Within evGW0@r²SCAN, orthorhombic ordered In0.5Al0.5As0.75Sb0.25 (space group Pmm2, orthorhombic) is found to have a computed smallest direct gap of 1.225 eV.
Within DFT-HSE06, ScInAl2N4 (space group P-4m2) (+2.4% biaxial strain in the (100) plane, other dimensions held) is found to have a computed smallest direct gap of 2.813 eV.
Within DFT-HSE06, trigonal CsSbTeO6 (space group P312, trigonal) is found to have a computed smallest direct gap of 4.675 eV and a hole mass (harmonic mean over directions) of 2.190 m_e.
rhombohedral TeS2 (space group R-3m, rhombohedral) (+3.6% [11-20] uniaxial strain) was studied in HSE06+D3, where its computed smallest direct gap equals 0.983 eV, its energy relative to the unstrained cell equals 8.887 meV/atom and its uniaxial stress, positive in tension equals 3.069 GPa.
Within SCAN0, cubic Be3HgTe4 (space group P-43m, cubic) is found to have a computed smallest direct gap of 2.375 eV.
monoclinic SrSF6 (space group C2, monoclinic) (using the BaSF6 cell parameters) was studied in HISS+SOC, where its computed smallest direct gap equals 7.290 eV.
Within DFT-HSE06, TiSnPtSe6 (space group P312) is found to have a computed smallest direct gap of 1.116 eV.
Within DFT-HSE06, tetragonal BeS (space group P42/mnm, tetragonal) is found to have a computed smallest direct gap of 4.964 eV.
rhombohedral ordered Sc0.5In0.25Al0.25N (space group R-3m, rhombohedral) was studied in DFT-HSE06, where its computed smallest direct gap equals 3.426 eV.
As measured, BiInS3 (Pnma) has a band gap of 1.3 eV (film, 500 nm, optical absorption). Within PBE0, monoclinic BiInS3 (space group P21/m, monoclinic) is found to have a computed smallest direct gap of 2.963 eV.
Within DFT-PBEsol, trigonal ZrP2O6F2 (space group P-3m1, trigonal) (+3% biaxial strain in (0001), no Poisson relaxation) is found to have a computed smallest direct gap of 3.846 eV.
K2NiF4-type Ca2SiO4 (space group I4/mmm) (+3% biaxial strain in the (100) plane, other dimensions held) was studied in DFT-HSE06, where its computed smallest direct gap equals 6.700 eV, its energy relative to the unstrained cell equals 20.80 meV/atom and its mean in-plane stress, positive in tension equals 10.00 GPa.
AgCuGa2O4 (space group P-6m2) was studied in DD-PBE0, where its computed smallest direct gap equals 3.014 eV.
Within DD-RSH-CAM, monoclinic SnH4 (space group C2/c, monoclinic) is found to have a computed smallest direct gap of 8.778 eV.
rhombohedral Y2Sc2AlN5 (space group R-3m, rhombohedral) was studied in r²SCAN+rVV10, where its computed smallest direct gap equals 1.555 eV.
Within DFT-HSE06, tetragonal BaCu2O2 (space group I41/amd, tetragonal) is found to have a computed smallest direct gap of 2.578 eV.